{"compound": "LiAsSe2", "space_group": "Cc", "method": "r²SCAN", "refractive index for light polarized at θ = 59° from z and φ = 0° from x": 2.647, "index of refraction for b-polarized light": 3.206, "refractive index for light polarized at θ = 31° from z and φ = 180° from x": 3.304}
{"compound": "Zr3WN6", "space_group": "Cmc2_1", "method": "r²SCAN", "refractive index n_a (E ∥ a)": 2.938, "index of refraction for b-polarized light": 2.857, "index of refraction for c-polarized light": 3.054}
{"compound": "BaB4O7", "space_group": "Pmn2_1", "experiment": "BaB4O7 (P21/c): refractive index = 1.666 (powder, at 589 nm, greatest principal value, grain immersion in white light), refractive index = 1.594 (powder, at 589 nm, least principal value, grain immersion in white light)", "method": "r²SCAN", "refractive index n_a (E ∥ a)": 1.777, "index of refraction for b-polarized light": 1.779, "index of refraction for c-polarized light": 1.777}
{"compound": "α-UOF4", "method": "r²SCAN", "refractive index n_⊥ for polarisation normal to c": 1.616, "index of refraction for c-polarized light": 1.579}
{"compound": "In2Te3", "space_group": "Cc", "method": "r²SCAN", "refractive index for light polarized at θ = 86° from z and φ = 180° from x": 2.936, "index of refraction for b-polarized light": 2.961, "refractive index for light polarized at θ = 4° from z and φ = 0° from x": 3.032}
{"compound": "RbSb(SO4)F2", "space_group": "Pna2_1", "method": "r²SCAN", "refractive index n_a (E ∥ a)": 1.607, "index of refraction for b-polarized light": 1.690, "index of refraction for c-polarized light": 1.590}
{"compound": "AgAlSiSe4", "space_group": "I-4", "method": "r²SCAN and r²SCAN+rVV10", "refractive index n_⊥ for polarisation normal to c": 2.536, "index of refraction for c-polarized light": 2.490}
{"compound": "MgGa2TeSe3", "space_group": "P1", "method": "r²SCAN", "refractive index for light polarized at θ = 80° from z and φ = −47° from x": 2.496, "refractive index for light polarized at θ = 79° from z and φ = 46° from x": 2.511, "refractive index for light polarized at θ = 15° from z and φ = −179° from x": 2.577}
{"compound": "BaSiTeO6", "space_group": "P312", "method": "r²SCAN", "refractive index n_⊥ for polarisation normal to c": 1.812, "index of refraction for c-polarized light": 1.717}
{"compound": "Li2GeO3", "space_group": "Cmc2_1", "experiment": "refractive index = 1.73 (orthorhombic, at 589 nm), refractive index = 1.73 (orthorhombic, at 589 nm, single value)", "method": "r²SCAN", "refractive index n_a (E ∥ a)": 1.680, "index of refraction for b-polarized light": 1.679, "index of refraction for c-polarized light": 1.715}
{"compound": "ZnIn2Te4", "space_group": "P-42m", "method": "r²SCAN", "refractive index n_⊥ for polarisation normal to c": 2.961, "index of refraction for c-polarized light": 2.980}
{"compound": "KH4C2PO6", "space_group": "P2_1", "method": "r²SCAN", "refractive index for light polarized at θ = 62° from z and φ = 180° from x": 1.485, "index of refraction for b-polarized light": 1.528, "refractive index for light polarized at θ = 28° from z and φ = 0° from x": 1.544}
{"compound": "Cu3NbTe3S", "space_group": "R3m", "method": "r²SCAN", "refractive index n_⊥ for polarisation normal to c": 3.005, "index of refraction for c-polarized light": 2.840}
{"compound": "GaSe2", "space_group": "P1", "method": "r²SCAN", "refractive index for light polarized at θ = 42° from z and φ = 33° from x": 2.518, "refractive index for light polarized at θ = 78° from z and φ = 137° from x": 2.715, "refractive index for light polarized at θ = 50° from z and φ = −123° from x": 3.463}
{"compound": "BeP2", "space_group": "P4_12_12", "method": "r²SCAN", "refractive index n_⊥ for polarisation normal to c": 2.944, "index of refraction for c-polarized light": 2.835}
{"compound": "Ca2MgBiSb", "space_group": "Cmc21", "method": "r²SCAN and r²SCAN+rVV10", "refractive index n_a (E ∥ a)": 3.213, "index of refraction for b-polarized light": 3.241, "index of refraction for c-polarized light": 3.182}
{"compound": "Zn3ScAlO6", "space_group": "R3m", "method": "r²SCAN", "refractive index n_⊥ for polarisation normal to c": 1.967, "index of refraction for c-polarized light": 1.929}
{"compound": "beta-Ag2HgI4", "method": "r²SCAN", "refractive index n_⊥ for polarisation normal to c": 2.290, "index of refraction for c-polarized light": 2.284}
{"compound": "Zn2TeSe", "space_group": "R3m", "method": "r²SCAN", "refractive index n_⊥ for polarisation normal to c": 2.686, "index of refraction for c-polarized light": 2.689}
{"compound": "LaMgON", "space_group": "Pca2_1", "method": "r²SCAN", "refractive index n_a (E ∥ a)": 2.366, "index of refraction for b-polarized light": 2.166, "index of refraction for c-polarized light": 2.340}
{"compound": "Tl2ZnI4", "space_group": "P2_1", "method": "r²SCAN", "index of refraction for b-polarized light": 2.200, "refractive index for light polarized at θ = 81° from z and φ = 0° from x": 2.224, "refractive index for light polarized at θ = 9° from z and φ = 180° from x": 2.255}
{"compound": "ZnInGaSe3S", "space_group": "P1", "method": "r²SCAN and r²SCAN+rVV10", "refractive index for light polarized at θ = 79° from z and φ = 148° from x": 2.520, "refractive index for light polarized at θ = 56° from z and φ = −115° from x": 2.528, "refractive index for light polarized at θ = 36° from z and φ = 43° from x": 2.550}
{"compound": "CuGeON", "space_group": "Pmc21", "method": "r²SCAN", "refractive index n_a (E ∥ a)": 2.406, "index of refraction for b-polarized light": 2.115, "index of refraction for c-polarized light": 2.268}
{"compound": "HgBeTe2", "space_group": "I-42d", "method": "r²SCAN and r²SCAN+rVV10", "refractive index n_⊥ for polarisation normal to c": 3.130, "index of refraction for c-polarized light": 2.964}